HISS predicts that Pu2Pt2In [No. 127] (remark: not the ground state) has a net magnetic moment of 2.0 μB per atom.
r2SCAN predicts that CrNi8 [I4/mmm] has a net magnetic moment of 0.8 μB per atom. When CrNi8 (alloy, Fm-3m) is measured, the saturation moment per atom is 0.0415 μB (5 K, SQUID magnetometry).